## Mg2STe in R3m, neutral S interstitial, 64-atom cell
HISS+SOC results
calculated widest gap near the Fermi level: 2.472 eV
calculated gap between filled and empty levels: 2.472 eV

## Mg3Hf2TiN6 in C2/m, neutral Mg-on-Hf antisite, 36-atom cell, from the pure elements
HSE06 hybrid DFT results
remark: doubtful: it includes the strain energy of another functional's geometry
formation energy: 6.11 eV

## GeBi2Sb2Te7 in No. 164
r2SCAN+rVV10 results
calculated widest gap near the Fermi level: 0.508 eV
calculated gap between filled and empty levels: 0.508 eV

## alpha-cristobalite germania
HSE06 hybrid DFT results
calculated widest gap near the Fermi level: 5.410 eV
calculated gap between filled and empty levels: 5.410 eV
measured: GeO2 (rutile, P42/mnm): band gap 4.68 eV

## Ni8SnAs2 in P-1, (100) surface, 12.3 Å film
MS-PBEl results
calculated band gap: 0.00 eV

## YFe4Ni8 in C2/m, neutral O interstitial, 26-atom cell, from the pure elements
r2SCAN+rVV10 results
remark: doubtful: it includes the strain energy of another functional's geometry
formation energy: -1.86 eV

## GdCuO3 (1 0 0) in No. 62, 9.4 Å film
DFT (PBEsol) results
work function: 5.55 eV

## Mg4ZnSe5 in No. 119
DFT (PBEsol) results
electron effective mass: 0.17 electron masses

## copper germanate in No. 12, nanosheet, 2 layers
r2SCAN+D3(BJ) results
remark: not the ground state
cleavage energy: 0.48 J/m²

## CoCuAl in F-43m, Zn substituting for Cu, 1 in 8
DFT-LDA results
density of states within about 0.4 eV of the Fermi level: 1.020 states/eV per atom
largest spin moment on one atom: 0.000 μB

## Sc6IrCo5 (0 1 0) in No. 65, 13.1 Å film
HSE06 hybrid DFT results
work function: 3.93 eV

## HfZrNb2Sn2 in I4mm
r2SCAN meta-GGA results
density of states within about 0.4 eV of the Fermi level: 0.549 states/eV per atom

## CoCu6 (0001) in No. 166, 14.4 Å film
PET-OMat-S (machine-learned potential) results
surface energy: 1.41 J/m²

## Cd3ZnSSe3 in No. 38, neutral Cd vacancy (next to 1 S and 3 Se), 32-atom cell
r2SCAN meta-GGA results
calculated widest gap near the Fermi level: 1.390 eV
calculated gap between filled and empty levels: 0.000 eV

## Sr2YAg2 in No. 127, substitutional In impurity at the Ag site, 1 in 12
r2SCAN meta-GGA results
lattice constant a: 8.121 Å
lattice constant c: 4.827 Å
mean distance from the doped site to its 9 nearest neighbours: 3.338 Å
change in volume per atom: 1.219 %

## Rb2TiCl4Br2 (1 0 0) in No. 139, 10.7 Å film
DFT (PBEsol) results
electron affinity: 4.84 eV

## TiMnRhCo (1 1 0) in No. 216, 6.3 Å film
DFT (PBEsol) results
density of states within about 0.2 eV of the Fermi level: 0.826 states/eV per atom
spin polarisation near the Fermi level: 2.90 %
largest spin moment on one atom: 3.546 μB

## orthorhombic perovskite lanthanum vanadite
r2SCAN meta-GGA results
remark: not the ground state
lattice constant c: 5.541 Å
measured: a = 5.555, b = 7.849, c = 5.553 Å (GdFeO3-type orthorhombic perovskite, 300 K, on the paper's own axes)

## CoNi2Au3Sn6 (1 0 0) in No. 12, 12.7 Å film
r2SCAN meta-GGA results
surface energy: 1.16 J/m²

## SrMgCu2Zn2 in No. 164
SevenNet-0 (machine-learned potential) results
lowest optical phonon at the zone centre (negative if imaginary): 56.19 cm⁻¹

## Ta2Nb6AsP7 in Amm2, neutral Nb vacancy (site 4 of 4), 32-atom cell, from the pure elements
PET-MAD-S 1.6 (machine-learned potential) results
formation energy: 2.88 eV

## rutile VO2 in P42/mnm, (110) surface, 6.4 Å film
DFT (PBEsol) results
work function: 5.25 eV
measured: VO2 (P21/c): work function 4.81 eV

## Nb, (001) film, about 14 Å thick, with Mo for the outermost Nb
DFT (PBEsol) results
mean distance to the nearest neighbour: 2.618 Å
height between the outermost atoms: 11.25 Å
distance from a replaced site to the nearest atom of the rest of the film: 2.527 Å

## Mg3Sc4Hf in No. 123
PET-MAD-S 1.6 (machine-learned potential) results
bulk modulus: 52 GPa

## LaCoNiAs2 (1 0 0) in No. 119, 6.1 Å film
HISS results
magnetic moment: 0.38 μB per atom

## Mg15Mn in No. 187, substitutional Zn impurity at the Mg site (site 2 of 5), 1 in 30
HISS results
density of states within about 0.4 eV of the Fermi level: 0.316 states/eV per atom
spin polarisation near the Fermi level: -4.56 %
net spin moment of the cell: 8.951 μB
largest spin moment on one atom: 4.722 μB

## Ru2IrSi3 (1 0 1) in No. 123, 11.2 Å film
HSE06 hybrid DFT results
calculated band gap: 0.00 eV

## Hf3B2Bi in P63/mmc, neutral Hf interstitial, 36-atom cell
DFT (PBEsol) results
density of states within about 0.4 eV of the Fermi level: 0.474 states/eV per atom

## FeCoPtNi5 in No. 123
PBEsol+DMFT results
largest lasting moment of a d shell in the paramagnet: 2.512 μB
largest instantaneous moment of a d shell: 2.741 μB

## copper thiophosphate in No. 215, neutral S interstitial, 32-atom cell, from the pure elements
HSE06 hybrid DFT results
remark: doubtful: it includes the strain energy of another functional's geometry
formation energy: 3.25 eV

## Sr2Sb2O2S3 in No. 12, neutral Sb interstitial, 27-atom cell
r2SCAN+rVV10 results
remark: doubtful
calculated widest gap near the Fermi level: 0.301 eV
measured: undoped Sr2Sb2O2S3 (P21/c): band gap 2.44 eV (powder, diffuse reflectance)

## ferric arsenate in No. 5, neutral As interstitial, 24-atom cell
HLE17 results
net spin moment of the cell: 1 μB
largest spin moment on one atom: 3.931 μB